Simulation summary

| Compound | Symmetry | Case | measured | Functional | Remark | Result |
|---|---|---|---|---|---|---|
| CrTi5HfN7 | R3m | - | - | BEEF-vdW | - | density of states within about 0.4 eV of the Fermi level 0.389 states/eV per atom; spin polarisation near the Fermi level -5.19 %; largest spin moment on one atom 2.182 μB |
| barium silver aluminum fluoride BaAgAlF6 | #149 | pressurized to 6 GPa | - | AM05 | - | mean electron mass 0.59 electron masses |
| Hg3 Se3 Te1 Zn1 | #25 | - | - | WC | doubtful: it includes the strain energy of another functional's geometry | energy of formation -0.3 eV per atom |
| yttrium orthoscandate | #62 | - | - | r2SCAN meta-GGA | - | median energy of the optical transitions 8.865 eV |
| intermetallic La2Ir5PtCd | #8 | pressurized to 5 GPa | - | vdW-DF-cx | - | density of states within about 0.2 eV of the Fermi level 0.892 states/eV per atom |
| KAlO2 | Pbca | +1.6% biaxial strain in the (001) plane, other dimensions held | - | r2SCAN meta-GGA | without LO-TO splitting | top optical phonon 908 cm⁻¹ |
| zinc orthosilicate-II | - | -3% strain along [001], no Poisson relaxation | - | DFT (PBEsol) | doubtful | hole mass (harmonic mean over directions) 2.577 m_e |
| digadolinium carbide | #166 | -2% uniaxial deformation along [0001] | - | PBEsol+U | - | density of states within about 0.2 eV of the Fermi level 0.569 states/eV per atom; mean Fermi velocity 3.152 10⁵ m/s; spin polarisation near the Fermi level -8.27 %; largest spin moment on one atom 7.068 μB |
| Al3 As1 B2 Sb4 | #8 | - | - | PET-OMat-S+D3(BJ) (machine-learned potential) | - | lowest optical phonon at the zone centre (negative if imaginary) 46.01 cm⁻¹ |
| Cu2HgSnS4 | I-42m | -3% biaxial strain in the (001) plane | unstrained Cu2HgSnS4 (tetragonal, I-42m): a = 5.58 Å, density 5.66 g/cm³ (from X-ray cell) | r2SCAN meta-GGA | - | lattice constant a 5.421 Å; lattice constant c 11.37 Å; density 5.712 g/cm³; mean distance to the nearest neighbour 2.340 Å; shortest distance from Sn to its first shell of neighbours 2.436 Å; longest distance from Sn to its first shell of neighbours 2.436 Å |
| barium molybdenum selenide BaMoSe3 | #194 | pressurized to 2 GPa | - | r2SCAN meta-GGA | - | change in volume -3.856 % |
| intermetallic Ta5W3 | #229 | - | - | DFT (PBEsol) | - | energy of formation -0.1 eV per atom |
| intermetallic Hf4Fe3Rh | #47 | - | - | SevenNet-l3i5 (machine-learned potential) | - | lowest optical phonon at the zone centre (negative if imaginary) 54.54 cm⁻¹ |
| strontium ruthenium iron oxide Sr2RuFeO6 | #12 | +1% uniaxial deformation along [100] | - | DFT (PBEsol) | doubtful | volume 12 Å³ per atom |
| yttrium hafnium oxide Y2HfO5 | #63 | - | - | PBE0@PBE | - | calculated smallest direct gap 6.762 eV |
| intermetallic Ag4Mg5Tl | #123 | +1.5% biaxial strain parallel to (001) | - | r2SCAN meta-GGA | - | reflectance at 589 nm 81.82 %; refractive index at 589 nm 1.115; extinction coefficient at 589 nm 4.478; refractive index at 193 nm 0.537; extinction coefficient at 193 nm 1.373 |
| As3 Ga6 In1 Sb4 | #160 | - | - | DFT-LDA | doubtful: it includes the strain energy of another functional's geometry | energy of formation -0.1 eV per atom |
| intermetallic TaMn2In | #123 | spin-unpolarized | - | OFR2 | - | volume 15 Å³ per atom |
| intermetallic TaPd7 | #225 | - | - | GFN1-xTB (tight binding) | - | volume 15 Å³ per atom |
| C18H16N2O4 | #2 | -1% biaxial strain parallel to (100) | unstrained C18H16N2O4 (P-1): volume 9.92 Å³/atom (293 K, diffraction) | rVV10 | - | volume 9 Å³ per atom |
| Hf4NbC4 | I4/m | -3% biaxial strain in the (001) plane, other dimensions held | - | OFR2 | - | calculated band gap 0.0 eV |
| LaPdIn2Si | I4mm | - | - | BLYP | - | density of states within about 0.2 eV of the Fermi level 0.324 states/eV per atom |
| LiMgPdSn-type CrFeCoGe | - | -1.6% biaxial strain parallel to (001) | unstrained CrFeCoGe (F-43m): saturation moment per atom 0.75 μB (polycrystal, 5 K, M(H) in a PPMS) | DFT-LDA | - | net moment 0.8 μB per atom |
| mercury nickel silicide Hg3Ni4Si | #123 | pressurized to 9 GPa | - | DFT (PBEsol) | - | volume 13 Å³ per atom |
| Zr2PtNi | Amm2 | - | - | PET-OMat-S (machine-learned potential) | - | shear modulus (Hill average) 43.24 GPa; Young's modulus (Hill average) 118.4 GPa; Poisson's ratio (Hill average) 0.369; longitudinal speed of sound in a polycrystal 4.564 km/s; transverse speed of sound in a polycrystal 2.081 km/s; elastic Debye temperature 265.8 K |
| cerium yttrium rhodium phosphide CeY3Rh4P4 | #5 | -1% biaxial strain parallel to (001) | - | PET-OMat-S (machine-learned potential) | - | volume 19 Å³ per atom |
| silver tin antimonide Ag4SnSb | #99 | - | - | HSE06 hybrid DFT | - | calculated band gap 0.0 eV |
| indium titanium selenide In2TiSe3 | #11 | lattice fixed to that of In2ZrSe3 | - | r²SCANh | doubtful | calculated band gap 0.4 eV |
| elemental phosphorus | #166 | - | P (orthorhombic black phosphorus (A17), Cmce): band gap 0.35 eV | MS2 | - | calculated band gap 2.8 eV |
| Mg2 S4 Si1 | #164 | - | - | TASK | - | calculated band gap 4.0 eV |
| scandium titanium boride ScTi2B6 | #191 | - | - | HSE06 hybrid DFT | without LO-TO splitting | top optical phonon 915 cm⁻¹ |
| PtPd2NiGe4 | Pm | +1.5% uniaxial strain along [001] | - | r2SCAN meta-GGA | - | longest distance from Ge to its first shell of neighbours 2.873 Å; mean transverse strain -0.504 % |